Calculated properties

Q: What does DFT-PBEsol give for TiMnRhSi [F$\bar{4}$3m]?
A: The calculated minimum vertical band gap is 0.445 eV.

Q: What does HSE12s give for Nb$_2$O$_5$ [C2/m] (+3% strain applied along the [001] axis)?
A: The calculated minimum vertical band gap is 4.428 eV.
As measured, unstrained Nb2O5 (orthorhombic, Pbam) has a band gap of 3.5 eV.

Q: What does GW (G₀W₀@r2SCAN) give for ordered MgSe$_{0.5}$Te$_{0.5}$ [I$\bar{4}$2d] ((100) biaxial strain, ε = -0.75%)?
A: The calculated minimum vertical band gap is 3.972 eV.

Task: estimate the HISS result for MgZrIrIn [F$\bar{4}$3m] (under uniaxial strain of +3% in the [110] direction, other dimensions fixed).
Answer: calculated minimum vertical band gap 1.848 eV

Task: estimate the HSE12s+SOC result for Pb4SnS3Se2 [Imm2] (-2% biaxial strain in the (100) plane) (remark: doubtful: the gap is so narrow that the bands may be crossed or inverted).
Answer: calculated minimum vertical band gap 0.133 eV

Task: estimate the DFT-HSE06 result for In$_2$PbF$_4$ [I4/mmm].
Answer: calculated minimum vertical band gap 2.860 eV

Q: What does GW (G₀W₀@r2SCAN) give for TaBiV2O10 [Amm2]?
A: The calculated minimum vertical band gap is 2.466 eV.

Task: estimate the r2SCAN+D3(BJ) result for γ-GaSe (under +4.5% shear between [11$\bar{2}$0] and [1$\bar{1}$00]).
Answer: calculated minimum vertical band gap 1.440 eV
Experiment gives unstrained GaSe (R3m) a band gap of 2.0 eV.

Q: What does DD-r2SCANH+SOC give for GaAlB$_3$N$_5$ [R3m] (external pressure of 5 GPa)?
A: The calculated minimum vertical band gap is 5.599 eV.

Q: What does DD-r2SCANH give for Mg$_2$Cd$_2$Zn$_2$Se$_5$S [C2]?
A: The calculated minimum vertical band gap is 2.958 eV.

Q: What does HSEsol give for KLa$_2$NbO$_6$ [C2/m] ((001) biaxial strain, ε = -1%)?
A: The calculated minimum vertical band gap is 5.222 eV, the strain energy per atom is 2.119 meV atom⁻¹ and the mean biaxial stress (tension positive) is -2.242 GPa.

Q: What does r2SCAN+rVV10+SOC give for Pb3Bi2S6 [R-3m] (on the lattice of Pb3Bi2Se6)?
A: The calculated minimum vertical band gap is 0.527 eV.

Q: What does DFT-HSE06 give for Lu$_3$O$_4$Br [P4/mmm]?
A: The calculated minimum vertical band gap is 2.979 eV.

Task: estimate the DD-RSH-CAM+SOC result for M'-YTaO4 [P2/c].
Answer: calculated minimum vertical band gap 7.490 eV
In the lab, YTaO4 (C2/c) shows an optical gap of 5.0 eV (single crystal, absorption edge from Tauc plots of polarized transmittance).

Q: What does DFT (LDA) give for In$_2$Al$_2$P$_3$Sb [Amm2]?
A: The calculated minimum vertical band gap is 0.438 eV.

Q: What does DFT-HSE06 give for HgZn$_2$CdSSe$_3$ [Cm] (+1.5% biaxial strain in (001), no Poisson relaxation)?
A: The calculated minimum vertical band gap is 1.250 eV, the strain energy per atom is 4.442 meV atom⁻¹ and the mean biaxial stress (tension positive) is 1.826 GPa.